Simulation summary

compound	space group	case	functional	result	expt.
rock-salt ScC	Fm-3m	-	r2SCAN meta-GGA	cell parameter a 4.678 Å; theoretical density 3.696 g/cm³; average nearest-neighbor distance 2.339 Å; shortest nearest-neighbor distance 2.339 Å	density 3.59 g/cm³
MnP-type IrSi	-	(001)-oriented surface, 12.5 Å thick	GGA-PBE	work function Φ 4.7 eV	IrSi (Pnma): work function 5.08 eV (photoemission in UHV)